Relaxed structures from a DFT study of C on Y's site in YF3 (Pnma)

They can include metastable forms and reference structures, such as a clean host or a free molecule. Learned potentials proposed many of the starting structures, and made any amorphous part.

A periodic cell (CF72Y23, charge -5), relaxed in r2SCAN with forces of up to 0.26 eV/Å left:
96
Lattice="6.3732 -6.8609 4.3766 -6.3732 -6.8609 -4.3766 6.3732 0 -8.7532" pbc="T T T"
F 2.268 -6.61 -11.462
F 2.054 -4.207 -10.841
Y 2.385 -8.583 -10.663
F 1.032 -7.277 -9.319
Y 5.476 -1.632 -9.069
Y 5.63 -8.712 -8.995
F 3.194 -5.295 -9
Y 0.922 -5.07 -8.689
F 3.176 -8.533 -8.399
F 4.944 -10.604 -8.202
F 5.343 -6.434 -8.157
F 5.282 -3.841 -8.218
F -0.965 -6.425 -8.134
F 2.12 -10.722 -7.12
F 2.031 -6.399 -7.095
F 8.425 -6.44 -7.115
F 2.121 -3.852 -7.141
F 8.469 -3.855 -7.125
Y 4.054 -12.012 -6.897
F 0.142 -8.611 -6.949
Y 3.993 -5.15 -6.859
F 6.462 -1.764 -6.901
Y 8.454 -8.868 -6.813
F 6.204 -8.429 -6.745
Y 2.346 -8.578 -6.308
Y 2.387 -1.703 -6.311
F 6.182 -5.089 -6.157
F -0.152 -5.123 -6.063
F 5.988 -11.99 -5.984
F -2.087 -7.325 -6.024
F 4.114 -7.233 -6.002
F 4.215 -3.03 -5.975
F 4.161 -9.841 -5.938
F 4.212 -0.439 -5.924
F 1.07 -9.885 -4.928
F 1.081 -7.306 -4.926
F 9.299 -5.137 -4.87
F 1.133 -2.998 -4.938
F 7.401 -3 -4.899
F 3.046 -12.014 -4.777
F 7.354 -9.718 -4.833
F 7.333 -7.221 -4.846
F 3.011 -5.112 -4.776
Y -0.816 -8.595 -4.654
F -2.871 -5.174 -4.705
Y 5.545 -1.694 -4.653
Y 5.484 -8.528 -4.598
Y 7.196 -5.158 -4.107
Y 0.836 -5.139 -4.067
Y 0.855 -11.998 -4.042
F -1.104 -10.721 -3.991
F -3.017 -8.647 -4.025
F 3.3 -8.571 -3.988
F 5.235 -6.359 -3.888
F 3.357 -1.722 -3.937
F 5.374 -10.697 -3.757
F 9.785 -8.634 -3.84
F -0.942 -6.499 -3.797
F 11.462 -6.536 -3.807
F -0.933 -3.8 -3.796
F 5.307 -3.841 -3.83
F 2.2 -13.297 -2.696
F 2.198 -10.742 -2.72
F 0.18 -8.634 -2.677
F 2.134 -6.371 -2.708
F 8.528 -6.432 -2.736
F 2.14 -3.835 -2.716
F 0.21 -1.675 -2.673
F 6.537 -8.505 -2.531
Y -2.424 -5.205 -2.531
Y 4.064 -11.997 -2.407
Y 4.017 -5.141 -2.433
F -0.212 -12.027 -2.108
F 6.268 -5.154 -1.852
F -2.138 -9.894 -1.754
Y 2.314 -8.655 -1.797
F 4.294 -7.27 -1.769
F -0.181 -5.145 -1.789
Y 2.333 -1.68 -1.847
F -2.03 -7.34 -1.669
F -2.191 -2.981 -1.747
F 4.238 -2.997 -1.697
F 4.314 -9.831 -1.643
F 1.042 -7.198 -0.555
F 1.007 -3.067 -0.581
F 7.516 -7.261 -0.523
F 1.022 -0.594 -0.523
F 3.022 -5.144 -0.392
Y 5.614 -8.542 -0.327
F 1.067 -11.181 -0.057
C 1.313 -9.754 -0.069
F 5.334 -6.393 0.339
Y 0.78 -5.138 0.284
F 3.601 -8.253 0.394
Y 4.017 -5.21 1.883
F 4.286 -7.251 2.658

A periodic cell (CF144Y47, charge +1), relaxed in r2SCAN with forces of up to 0.14 eV/Å left:
192
Lattice="0 -13.7217 0 12.7464 -6.8609 0 0 -6.8609 13.1298" pbc="T T T"
C 1.462 -11.23 0.006
Y 7.216 -12.016 0.25
F 9.641 -15.391 0.346
F 9.649 -8.615 0.345
Y 7.221 -5.155 0.278
Y 0.838 -5.142 0.257
F 3.391 -15.51 0.384
F 3.271 -8.664 0.407
F 11.595 -17.44 0.486
F 11.686 -13.276 0.504
F 11.689 -10.73 0.525
F 11.513 -6.52 0.497
F 5.306 -6.448 0.521
F 5.325 -3.868 0.501
F 5.307 -13.288 0.556
F 5.249 -10.79 0.569
F 1.348 -11.122 1.307
F 8.541 -17.587 1.629
F 8.524 -13.298 1.645
F 8.509 -10.729 1.641
F 8.523 -6.439 1.636
F 2.453 -13.287 1.663
F 0.208 -8.552 1.745
F 2.154 -6.392 1.659
F 2.138 -3.861 1.659
Y 10.49 -18.875 1.845
F 6.558 -15.468 1.781
F 6.452 -8.648 1.838
Y 10.398 -12 1.913
Y 4.047 -5.113 1.897
F 0.137 -1.748 1.852
Y 4.216 -12.139 2.18
Y 8.74 -15.452 2.45
Y 2.362 -15.403 2.408
Y 8.745 -8.583 2.433
Y 2.345 -8.437 2.512
F 6.377 -12.031 2.583
F 12.617 -12.015 2.567
F 6.257 -5.151 2.55
F 4.248 -16.75 2.736
F 10.624 -16.694 2.74
F 10.643 -14.161 2.695
F 3.967 -9.956 2.654
F 10.609 -9.874 2.719
F 4.275 -7.306 2.695
F 12.411 -18.921 2.84
F 4.387 -14.267 2.753
F 10.587 -7.328 2.761
F 1.103 -9.906 3.72
F 7.479 -16.739 3.85
F 7.454 -7.324 3.827
F 7.456 -14.175 3.872
F 1.094 -14.147 3.85
F 7.457 -9.873 3.87
F 1.047 -7.275 3.874
F 1.103 -2.99 3.872
F 9.463 -18.872 4
F 9.436 -12.02 4.005
F 3.073 -5.184 3.994
Y 5.583 -15.496 4.14
Y 11.914 -15.459 4.111
F 3.028 -12.062 4.059
Y 5.559 -8.594 4.087
Y 11.935 -8.566 4.088
Y 7.285 -18.893 4.604
Y 0.848 -5.118 4.625
Y 0.8 -12.03 4.689
Y 7.255 -12.02 4.684
F 3.342 -8.543 4.735
F 3.366 -15.439 4.772
F 9.743 -15.415 4.803
F 5.284 -10.755 4.781
F 9.74 -8.621 4.81
F 5.377 -17.627 4.88
F 5.332 -13.273 4.861
F 11.702 -13.29 4.898
F 11.708 -10.716 4.898
F 5.37 -6.456 4.871
F 11.7 -20.206 5.001
F 11.723 -17.548 4.985
F 8.532 -20.169 6.037
F 2.137 -10.704 6.021
F 2.15 -17.613 6.064
F 8.533 -17.593 6.05
F 2.121 -13.293 6.092
F 8.545 -13.299 6.068
F 8.542 -10.743 6.071
F 0.182 -8.572 6.15
F 2.135 -6.409 6.063
Y 4.072 -18.884 6.225
F 0.158 -15.446 6.198
F 6.555 -15.445 6.197
F 6.535 -8.602 6.15
Y 10.412 -18.876 6.3
Y 4.016 -12.014 6.286
Y 10.418 -12.013 6.265
Y 2.363 -15.436 6.791
Y 2.362 -8.582 6.824
Y 8.76 -8.591 6.837
F 6.26 -18.882 6.934
Y 8.778 -15.446 6.857
F 6.241 -11.991 6.901
F 12.609 -12 6.915
F 12.619 -18.881 6.979
F 4.266 -9.863 7.043
F 10.621 -21.04 7.144
F 4.271 -16.727 7.051
F 10.641 -16.71 7.129
F 4.273 -14.154 7.061
F 4.264 -7.294 7.052
F 10.677 -14.112 7.169
F 10.668 -9.919 7.177
F 7.451 -21.031 8.212
F 1.081 -16.711 8.213
F 7.472 -16.717 8.228
F 7.441 -14.14 8.206
F 1.06 -9.854 8.216
F 7.432 -9.87 8.206
F 1.067 -7.306 8.203
F 1.085 -14.191 8.292
F 3.144 -18.864 8.358
F 9.453 -18.867 8.378
Y 5.582 -15.435 8.437
F 3.057 -12.004 8.351
F 9.473 -12.022 8.413
Y 5.55 -8.584 8.441
Y 11.928 -22.308 8.519
Y 11.928 -15.44 8.533
Y 0.932 -5.15 8.845
Y 7.256 -18.869 8.983
Y 0.852 -11.995 9.018
Y 7.185 -12.011 8.995
F 9.71 -22.329 9.144
F 3.369 -15.443 9.091
F 9.708 -15.421 9.149
F 3.346 -8.534 9.113
F 5.349 -20.156 9.24
F 5.354 -17.582 9.232
F 5.319 -10.725 9.242
F 11.719 -20.171 9.297
F 11.712 -17.595 9.287
F 5.313 -13.291 9.264
F 11.866 -24.508 9.478
F 11.864 -13.23 9.463
F 2.087 -20.079 10.417
F 8.506 -20.143 10.399
F 2.09 -17.581 10.403
F 8.503 -17.591 10.425
F 2.163 -13.256 10.412
F 8.444 -13.302 10.4
F 2.165 -10.713 10.384
F 8.452 -10.726 10.375
F 6.488 -22.277 10.529
Y 4.06 -18.867 10.516
F 6.503 -15.454 10.536
F 0.156 -8.6 10.542
F 0.159 -15.507 10.644
Y 10.285 -12.021 10.628
Y 10.413 -18.855 10.679
Y 4.051 -11.965 10.677
Y 2.394 -15.352 11.075
Y 8.686 -22.294 11.185
Y 8.717 -15.453 11.241
Y 2.333 -8.574 11.234
F 6.195 -18.864 11.306
F 12.626 -18.913 11.312
F 6.228 -12.004 11.314
F 10.565 -23.587 11.421
F 10.594 -21.017 11.441
F 4.201 -16.756 11.447
F 10.584 -14.143 11.41
F 4.268 -9.815 11.426
F 4.182 -20.9 11.513
F 10.628 -16.713 11.453
F 4.244 -14.166 11.469
F 0.641 -18.888 12.548
F 7.415 -23.578 12.571
F 7.401 -20.996 12.571
F 1.242 -16.821 12.646
F 7.364 -16.744 12.604
F 1.072 -14.246 12.6
F 7.388 -14.189 12.613
F 1.055 -9.958 12.562
F 9.414 -18.87 12.726
F 3.059 -12.008 12.728
F 9.353 -12.002 12.65
F 1.118 -7.512 12.665
Y 5.54 -22.294 12.858
Y 11.802 -22.258 12.882
F 2.743 -18.426 12.854
Y 5.506 -15.469 12.878
Y 11.933 -15.394 12.888

A periodic cell (CF144Y47, charge -1), relaxed in r2SCAN with forces of up to 0.16 eV/Å left:
192
Lattice="0 -13.7217 0 12.7464 -6.8609 0 0 -6.8609 13.1298" pbc="T T T"
C 1.125 -10.688 0.125
Y 7.238 -12.016 0.259
Y 0.823 -5.15 0.269
Y 7.234 -5.156 0.274
F 3.39 -15.489 0.407
F 9.677 -15.42 0.37
F 3.266 -8.638 0.368
F 9.665 -8.605 0.364
F 11.643 -17.446 0.545
F 11.685 -13.295 0.51
F 11.688 -10.734 0.536
F 11.507 -6.516 0.507
F 5.318 -6.44 0.534
F 5.33 -3.88 0.522
F 5.419 -13.344 0.555
F 5.431 -10.69 0.604
F 1.745 -10.605 1.371
F 8.539 -17.597 1.647
F 8.511 -13.301 1.659
F 8.504 -10.735 1.66
F 2.139 -6.406 1.665
F 8.521 -6.436 1.654
F 2.127 -3.862 1.654
F 6.544 -15.494 1.79
F 2.251 -13.309 1.762
F 6.484 -8.575 1.833
F 0.15 -8.517 1.797
Y 10.498 -18.89 1.861
Y 4.051 -12.108 1.869
Y 10.399 -12.009 1.921
Y 4.029 -5.117 1.913
F 0.114 -1.752 1.859
Y 2.333 -15.394 2.429
Y 8.733 -8.575 2.445
Y 8.729 -15.464 2.457
Y 2.332 -8.464 2.505
F 6.236 -12.039 2.599
F 12.609 -12.023 2.578
F 4.034 -9.921 2.646
F 6.234 -5.153 2.574
F 4.23 -16.736 2.734
F 10.614 -16.708 2.749
F 4.33 -14.207 2.725
F 10.616 -14.16 2.711
F 10.598 -9.877 2.722
F 4.251 -7.301 2.697
F 12.482 -18.873 2.77
F 10.593 -7.321 2.764
F 7.424 -14.18 3.847
F 1.083 -9.865 3.78
F 7.421 -9.871 3.84
F 7.424 -7.31 3.847
F 7.433 -16.744 3.854
F 1.052 -14.185 3.902
F 1.042 -7.277 3.881
F 1.07 -3.008 3.873
F 9.434 -18.877 4.004
F 3.034 -12.02 3.986
F 9.412 -12.022 3.991
F 3.039 -5.17 3.988
Y 5.541 -15.467 4.119
Y 11.897 -15.452 4.115
Y 5.535 -8.598 4.083
Y 11.91 -8.585 4.101
Y 7.223 -18.889 4.634
Y 0.828 -12.029 4.648
Y 7.202 -12.024 4.641
F 3.329 -8.557 4.746
Y 0.832 -5.13 4.671
F 3.342 -15.433 4.785
F 9.691 -15.446 4.764
F 9.683 -8.596 4.764
F 5.321 -17.613 4.91
F 5.322 -13.306 4.919
F 11.684 -13.29 4.891
F 5.291 -10.728 4.855
F 11.681 -10.733 4.888
F 5.317 -6.452 4.899
F 11.692 -20.191 4.967
F 11.721 -17.562 4.965
F 8.495 -20.163 6.039
F 8.493 -17.601 6.044
F 8.491 -13.304 6.03
F 2.129 -10.714 6.023
F 8.49 -10.742 6.029
F 2.14 -6.433 6.047
F 2.145 -17.588 6.053
F 2.125 -13.3 6.069
F 0.137 -15.47 6.216
F 6.509 -15.46 6.186
F 0.156 -8.573 6.17
F 6.5 -8.588 6.15
Y 4.025 -18.88 6.314
Y 10.392 -18.88 6.285
Y 4.008 -12.015 6.272
Y 10.392 -12.02 6.293
Y 8.716 -15.455 6.834
Y 2.349 -15.449 6.841
Y 8.708 -8.588 6.82
F 6.211 -12.001 6.935
F 12.613 -12.003 6.923
Y 2.348 -8.581 6.852
F 6.226 -18.885 6.959
F 12.601 -18.893 6.977
F 10.601 -14.193 7.03
F 10.592 -9.846 7.032
F 10.595 -21.022 7.108
F 4.245 -16.726 7.1
F 10.603 -16.741 7.097
F 4.238 -14.163 7.103
F 4.241 -9.867 7.07
F 4.241 -7.298 7.095
F 7.409 -21.027 8.218
F 7.419 -16.736 8.229
F 7.407 -14.163 8.206
F 1.047 -9.878 8.21
F 7.401 -9.866 8.203
F 1.053 -7.302 8.231
F 1.07 -16.729 8.278
F 1.058 -14.187 8.264
F 9.37 -12.026 8.326
F 9.416 -18.879 8.366
F 3.029 -18.847 8.389
F 3.04 -12.025 8.358
Y 11.897 -22.324 8.468
Y 5.542 -15.452 8.488
Y 11.901 -15.45 8.472
Y 5.522 -8.585 8.48
Y 7.201 -18.879 9.027
Y 0.837 -12.02 9.023
Y 7.193 -12.018 9.013
F 11.599 -24.431 9.146
F 9.68 -22.31 9.111
Y 0.804 -18.881 9.067
F 9.679 -15.457 9.108
F 11.616 -13.317 9.142
F 3.322 -8.59 9.12
F 3.337 -15.441 9.152
F 5.314 -20.162 9.289
F 11.702 -20.194 9.297
F 5.317 -17.6 9.288
F 11.696 -17.614 9.276
F 5.309 -13.303 9.285
F 5.305 -10.736 9.268
F 2.154 -20.156 10.43
F 8.505 -20.158 10.399
F 8.507 -17.598 10.412
F 2.13 -13.31 10.434
F 8.476 -13.313 10.389
F 2.141 -10.746 10.392
F 8.481 -10.728 10.371
F 6.506 -22.316 10.539
F 2.126 -17.568 10.536
F 6.526 -15.438 10.548
F 0.146 -8.592 10.505
Y 10.393 -12.027 10.633
Y 4.016 -18.883 10.72
Y 10.399 -18.87 10.663
F 0.164 -15.572 10.668
Y 4.025 -12.006 10.675
F 12.517 -25.715 11.023
Y 8.71 -22.317 11.177
Y 2.394 -15.429 11.196
Y 8.743 -15.446 11.214
Y 2.334 -8.58 11.238
F 6.248 -18.877 11.329
F 12.61 -18.931 11.322
F 6.226 -12.014 11.327
F 10.587 -23.576 11.426
F 10.61 -14.186 11.389
F 4.258 -21.039 11.482
F 10.6 -21.026 11.45
F 4.288 -16.687 11.455
F 10.628 -16.736 11.459
F 4.248 -14.151 11.488
F 4.246 -9.881 11.461
F 7.434 -23.599 12.581
F 7.451 -21.034 12.572
F 7.443 -16.721 12.586
F 1.066 -14.286 12.643
F 7.421 -14.166 12.607
F 1.042 -9.961 12.559
F 1.101 -7.503 12.647
F 9.432 -18.879 12.737
F 3.041 -12.029 12.743
F 9.373 -12 12.671
Y 5.555 -22.323 12.849
F 3.421 -18.775 12.837
Y 11.847 -22.297 12.856
Y 5.555 -15.45 12.869
Y 11.937 -15.372 12.872
F 0.949 -18.777 13.089

A periodic cell (CF144Y47, charge -3, atomic moments summing to 1.3 μB), relaxed in r2SCAN with forces of up to 0.10 eV/Å left:
192
Lattice="0 -13.7217 0 12.7464 -6.8609 0 0 -6.8609 13.1298" pbc="T T T"
F 9.643 -15.395 0.349
Y 7.212 -12.006 0.28
Y 0.834 -5.148 0.272
Y 7.246 -5.145 0.275
F 3.393 -15.477 0.393
F 9.682 -8.582 0.351
F 3.421 -8.531 0.433
F 11.394 -17.435 0.523
F 11.693 -13.269 0.525
F 11.701 -10.713 0.529
F 11.509 -6.506 0.498
F 5.341 -6.415 0.529
F 5.338 -3.871 0.529
F 5.427 -13.348 0.573
F 5.422 -10.675 0.569
F 8.542 -17.591 1.646
F 8.547 -6.419 1.645
F 8.51 -13.28 1.653
F 8.517 -10.715 1.651
F 2.133 -6.418 1.664
F 2.138 -3.865 1.656
F 6.552 -15.49 1.787
F 2.23 -13.354 1.753
Y 3.949 -12.016 1.839
F 6.562 -8.515 1.783
Y 10.522 -18.87 1.863
Y 10.404 -11.994 1.899
F 2.238 -10.687 1.934
F 0.09 -8.523 1.909
Y 4.022 -5.144 1.913
F 0.131 -1.734 1.852
Y 8.744 -15.452 2.44
Y 2.358 -15.389 2.433
Y 8.753 -8.551 2.433
Y 2.353 -8.607 2.456
F 6.24 -12.006 2.586
F 12.611 -12 2.575
F 6.243 -5.142 2.578
F 4.244 -16.734 2.726
F 4.324 -14.179 2.737
F 10.599 -14.134 2.71
F 10.614 -9.862 2.714
F 4.347 -9.817 2.732
F 4.24 -7.263 2.739
F 12.478 -18.843 2.789
F 10.59 -16.696 2.797
F 10.617 -7.313 2.765
F 7.451 -16.727 3.847
F 7.439 -14.165 3.827
F 7.444 -9.839 3.825
F 7.456 -7.279 3.845
F 1.072 -14.171 3.903
F 1.085 -7.264 3.881
F 1.08 -3.001 3.865
F 9.448 -18.873 4.018
F 9.429 -11.999 3.98
F 1.059 -9.797 3.954
F 3.059 -5.138 4.003
Y 5.55 -15.444 4.096
Y 11.918 -15.427 4.105
F 3.116 -12.028 4.089
Y 5.554 -8.564 4.092
Y 11.934 -8.568 4.094
Y 7.24 -18.866 4.632
Y 0.865 -11.992 4.616
Y 7.213 -12.001 4.61
Y 0.847 -5.137 4.653
F 3.358 -15.427 4.792
F 9.695 -15.416 4.779
F 3.358 -8.579 4.792
F 9.71 -8.577 4.772
F 5.342 -17.588 4.909
F 5.364 -13.302 4.934
F 11.692 -13.273 4.878
F 5.36 -10.711 4.934
F 11.697 -10.719 4.884
F 5.346 -6.42 4.912
F 11.724 -20.172 4.969
F 11.713 -17.552 4.981
F 8.502 -20.149 6.045
F 2.149 -17.577 6.04
F 8.503 -17.583 6.042
F 8.49 -13.283 6.017
F 8.495 -10.719 6.015
F 2.148 -6.425 6.045
F 2.124 -13.292 6.077
F 2.136 -10.72 6.075
F 0.143 -15.454 6.199
F 6.517 -15.451 6.175
F 6.52 -8.562 6.174
F 0.132 -8.541 6.213
Y 4.035 -18.866 6.303
Y 10.41 -18.867 6.284
Y 4.026 -12.009 6.278
Y 10.396 -12.003 6.281
Y 2.354 -15.433 6.848
Y 8.717 -15.435 6.83
Y 2.353 -8.574 6.847
Y 8.722 -8.572 6.828
F 12.619 -12.004 6.907
F 6.236 -18.866 6.965
F 12.602 -18.865 6.987
F 10.595 -14.173 7.021
F 6.223 -12.006 6.97
F 10.602 -9.84 7.035
F 10.606 -21.01 7.097
F 4.253 -16.718 7.094
F 10.599 -16.725 7.105
F 4.25 -14.153 7.098
F 4.248 -9.86 7.096
F 4.254 -7.295 7.088
F 7.419 -21.012 8.226
F 1.058 -16.721 8.227
F 7.417 -16.724 8.226
F 1.055 -14.152 8.234
F 7.408 -14.156 8.206
F 1.053 -9.861 8.225
F 7.411 -9.857 8.204
F 1.062 -7.292 8.234
F 3.037 -18.876 8.326
F 9.375 -12 8.309
F 9.41 -18.865 8.355
F 3.05 -12.016 8.37
Y 11.91 -22.299 8.473
Y 5.531 -15.439 8.498
Y 11.908 -15.431 8.466
Y 5.53 -8.575 8.491
Y 0.819 -18.877 9.05
Y 7.209 -18.867 9.035
Y 0.838 -12.007 9.028
Y 7.209 -12.007 9.024
F 11.627 -24.425 9.15
F 9.682 -22.29 9.101
F 3.328 -15.427 9.124
F 9.684 -15.44 9.104
F 11.607 -13.306 9.118
F 3.328 -8.581 9.118
F 5.323 -20.151 9.281
F 11.684 -20.143 9.271
F 5.32 -17.586 9.284
F 11.694 -17.585 9.28
F 5.32 -13.293 9.288
F 5.318 -10.726 9.282
F 2.183 -20.165 10.398
F 8.523 -20.146 10.399
F 2.187 -17.58 10.371
F 8.527 -17.579 10.4
F 2.131 -13.277 10.427
F 8.512 -13.303 10.368
F 2.148 -10.725 10.396
F 8.508 -10.709 10.37
F 6.538 -22.308 10.533
F 0.162 -15.417 10.506
F 6.542 -15.432 10.539
F 0.158 -8.576 10.502
Y 10.432 -12.004 10.65
Y 4.019 -18.875 10.717
Y 10.409 -18.859 10.672
Y 4.024 -12.01 10.676
F 12.552 -25.781 11.004
Y 8.746 -22.299 11.203
Y 2.34 -15.462 11.233
Y 8.76 -15.432 11.214
Y 2.349 -8.561 11.244
F 6.27 -18.867 11.316
F 12.612 -18.89 11.313
F 6.243 -12.007 11.322
F 10.627 -23.541 11.377
F 4.29 -21.059 11.45
F 10.634 -14.179 11.378
F 10.622 -20.999 11.457
F 4.279 -16.685 11.459
F 10.641 -16.719 11.464
F 4.251 -14.141 11.471
F 4.257 -9.882 11.466
F 7.436 -23.589 12.579
F 7.45 -21.014 12.565
F 7.459 -16.717 12.573
F 1.06 -14.168 12.621
F 7.438 -14.146 12.58
F 9.341 -12.014 12.627
F 1.062 -9.935 12.571
F 1.109 -7.452 12.617
F 9.427 -18.862 12.738
F 3.479 -18.882 12.784
C 1.115 -16.932 12.769
F 3.059 -12.012 12.752
Y 5.56 -22.306 12.85
Y 11.905 -22.333 12.901
Y 5.56 -15.431 12.855
Y 11.969 -15.342 12.868
F 1.055 -18.221 12.999

A periodic cell (CF144Y47, charge -2, atomic moments summing to 0.7 μB), relaxed in r2SCAN with forces of up to 0.25 eV/Å left:
192
Lattice="0 -13.7217 0 12.7464 -6.8609 0 0 -6.8609 13.1298" pbc="T T T"
Y 7.216 -12.008 0.27
Y 0.82 -5.149 0.275
Y 7.239 -5.147 0.273
F 3.386 -15.465 0.397
F 9.666 -15.399 0.364
F 9.666 -8.605 0.359
F 3.394 -8.458 0.412
F 11.446 -17.456 0.523
F 11.685 -13.294 0.525
F 11.687 -10.729 0.534
F 11.489 -6.526 0.503
F 5.339 -6.413 0.533
F 5.333 -3.863 0.527
F 5.425 -13.345 0.581
F 5.416 -10.669 0.596
F 2.007 -10.399 1.313
F 8.535 -17.594 1.647
F 8.494 -13.288 1.663
F 8.498 -10.729 1.661
F 2.129 -6.38 1.7
F 8.523 -6.432 1.653
F 2.128 -3.846 1.65
F 6.537 -15.488 1.793
F 2.207 -13.287 1.755
Y 3.98 -12.052 1.824
F 6.504 -8.553 1.823
Y 10.509 -18.883 1.86
Y 10.395 -12.008 1.911
F 0.114 -8.495 1.869
Y 4.029 -5.109 1.91
F 0.112 -1.745 1.855
Y 8.73 -15.459 2.449
Y 2.328 -15.368 2.419
Y 8.739 -8.567 2.442
Y 2.349 -8.468 2.503
F 6.201 -12.008 2.601
F 12.603 -12.011 2.583
F 6.233 -5.136 2.582
F 4.224 -16.717 2.726
F 4.298 -14.171 2.727
F 10.594 -14.146 2.72
F 4.12 -9.872 2.696
F 10.597 -9.876 2.721
F 4.261 -7.261 2.728
F 12.479 -18.857 2.78
F 10.597 -16.7 2.78
F 10.595 -7.324 2.772
F 7.417 -14.166 3.838
F 1.095 -9.857 3.804
F 7.425 -9.858 3.837
F 7.434 -7.298 3.846
F 7.434 -16.729 3.855
F 1.051 -14.177 3.902
F 1.06 -7.27 3.902
F 1.071 -3 3.867
F 9.436 -18.872 4.017
F 3.035 -11.992 3.983
F 9.41 -12.013 3.988
F 3.049 -5.149 3.997
Y 5.533 -15.447 4.104
Y 11.906 -15.444 4.105
Y 5.541 -8.586 4.086
Y 11.913 -8.581 4.103
Y 7.228 -18.877 4.635
Y 0.833 -12.014 4.639
Y 7.196 -12.013 4.627
Y 0.836 -5.125 4.669
F 3.343 -15.424 4.791
F 9.686 -15.435 4.77
F 9.688 -8.592 4.772
F 3.34 -8.547 4.767
F 5.325 -17.598 4.905
F 5.32 -13.297 4.924
F 11.684 -13.283 4.883
F 5.308 -10.715 4.887
F 11.682 -10.728 4.888
F 5.335 -6.44 4.911
F 11.697 -20.185 4.969
F 11.726 -17.553 4.975
F 8.499 -20.16 6.043
F 2.147 -17.579 6.047
F 8.492 -17.596 6.047
F 8.48 -13.294 6.023
F 2.133 -10.71 6.034
F 8.489 -10.734 6.023
F 2.132 -13.293 6.062
F 2.144 -6.426 6.051
F 0.14 -15.461 6.208
F 6.503 -15.453 6.175
F 0.153 -8.57 6.177
F 6.508 -8.579 6.156
Y 4.03 -18.874 6.306
Y 10.398 -18.878 6.286
Y 4.01 -12.008 6.274
Y 10.387 -12.019 6.286
Y 8.707 -15.449 6.828
Y 8.714 -8.584 6.827
Y 2.35 -15.444 6.852
F 6.209 -11.998 6.943
F 12.614 -12.005 6.907
Y 2.352 -8.576 6.855
F 6.231 -18.873 6.962
F 12.602 -18.889 6.984
F 10.59 -14.198 7.01
F 10.596 -9.846 7.036
F 10.603 -21.021 7.112
F 4.247 -16.723 7.099
F 10.597 -16.742 7.098
F 4.236 -14.157 7.106
F 4.244 -9.865 7.081
F 4.249 -7.299 7.093
F 7.414 -21.022 8.221
F 1.054 -16.73 8.248
F 7.412 -16.731 8.228
F 7.397 -14.161 8.2
F 1.047 -9.879 8.213
F 7.399 -9.864 8.199
F 1.048 -7.307 8.225
F 1.055 -14.178 8.257
F 9.363 -12.016 8.314
F 3.034 -18.866 8.351
F 9.414 -18.881 8.362
F 3.039 -12.024 8.361
Y 11.902 -22.323 8.485
Y 11.896 -15.453 8.463
Y 5.527 -15.447 8.498
Y 5.527 -8.582 8.487
Y 7.207 -18.876 9.03
Y 0.838 -12.023 9.034
Y 7.192 -12.013 9.015
Y 0.805 -5.167 9.049
F 11.607 -24.436 9.143
F 9.68 -22.305 9.11
F 9.673 -15.46 9.1
F 11.59 -13.325 9.098
F 3.322 -8.593 9.116
F 3.333 -15.445 9.159
F 5.322 -20.157 9.28
F 11.702 -20.188 9.3
F 5.318 -17.594 9.291
F 11.691 -17.616 9.277
F 5.311 -13.293 9.277
F 5.304 -10.731 9.275
F 2.168 -20.172 10.399
F 8.52 -20.159 10.402
F 2.15 -17.578 10.437
F 8.517 -17.598 10.408
F 2.128 -13.307 10.444
F 8.481 -13.319 10.368
F 2.143 -10.743 10.397
F 8.483 -10.718 10.367
F 6.527 -22.314 10.536
F 6.533 -15.44 10.544
F 0.148 -8.595 10.496
Y 10.396 -12.028 10.629
Y 4.011 -18.885 10.703
Y 10.406 -18.879 10.678
F 0.177 -15.558 10.651
Y 4.02 -12.015 10.678
F 12.511 -25.798 10.979
Y 8.74 -22.311 11.2
Y 8.749 -15.448 11.21
Y 2.335 -8.571 11.242
F 6.257 -18.877 11.32
F 12.612 -18.914 11.321
Y 2.382 -15.471 11.275
F 6.23 -12.011 11.323
F 10.606 -23.57 11.393
F 4.28 -21.06 11.449
F 10.611 -14.194 11.373
F 10.629 -21.028 11.461
F 4.286 -16.699 11.483
F 10.632 -16.737 11.46
F 4.27 -14.152 11.457
F 4.246 -9.886 11.469
F 7.435 -23.589 12.584
F 7.448 -21.022 12.571
F 7.449 -16.723 12.582
F 7.435 -14.159 12.595
F 9.336 -12.021 12.633
F 1.046 -9.951 12.564
F 1.099 -7.474 12.63
F 9.423 -18.877 12.744
F 1.069 -14.22 12.662
Y 5.557 -22.309 12.845
F 3.485 -18.884 12.794
F 3.051 -12.029 12.758
Y 11.9 -22.357 12.898
F 1.018 -18.412 12.896
Y 5.567 -15.427 12.861
Y 11.947 -15.356 12.865
C 1.328 -17.153 13.059
